- ZrSn₂SiO₆ in R3: rVV10 V/N 15.7 Å3/atom
- FeAg₂Cu intermetallic in P4/mmm: HSE06 V/N 15.5 Å3/atom
- CuAgO in Cmcm: BEEF-vdW V/N 14.9 Å3/atom
- tetragonal lead titanate, -2.4% [100] uniaxial strain: GGA-PBEsol V/N 13.0 Å3/atom; vs experiment: unstrained PbTiO3 (P4mm): volume = 12.67 Å³/atom (158 K, diffraction)
- Sr₃Na₃AsSb₂ in P-62m: r²SCAN V/N 30.4 Å3/atom
- CoCu₅ intermetallic in Cmmm: HSE06 V/N 12.1 Å3/atom
- Al₂CaB₂O₇ in R32: r²SCAN V/N 13.1 Å3/atom
- CuNa₄KO₂Se in P4/mmm, +3% [001] uniaxial strain: MACE-MPA-0+D3(BJ) (machine-learned potential) V/N 21.2 Å3/atom
- alpha-rhombohedral boron, -2.4% (0001) biaxial strain: LDA V/N 6.7 Å3/atom; vs experiment: unstrained B (R-3m): volume = 7.32 Å³/atom (diffraction)
- barium zirconium lead oxide (Ba₃Zr₂PbO₉) in P-3m1: r²SCAN V/N 15.1 Å3/atom
- zinc aluminum selenide in I-42m: PET-MAD-S 1.6+D3(BJ) (machine-learned potential) V/N 23.5 Å3/atom; vs experiment: ZnAl2Se4 (I-4): volume = 23.58 Å³/atom (diffraction)
- BTe in R3m: r2SCAN+rVV10 V/N 20.9 Å3/atom
- NaNCO in R3m: HSE06 V/N 14.5 Å3/atom; vs experiment: volume = 13.93 Å³/atom (diffraction)
- lanthanum nickel palladium arsenide (La₂Ni₃PdAs₄) in C222: PET-OMat-S (machine-learned potential) V/N 18.1 Å3/atom
- Zr₂CO in P4/mmm: GGA-PBEsol V/N 12.2 Å3/atom
- In3GaP2Sb2 in R3m: r²SCAN V/N 28.7 Å3/atom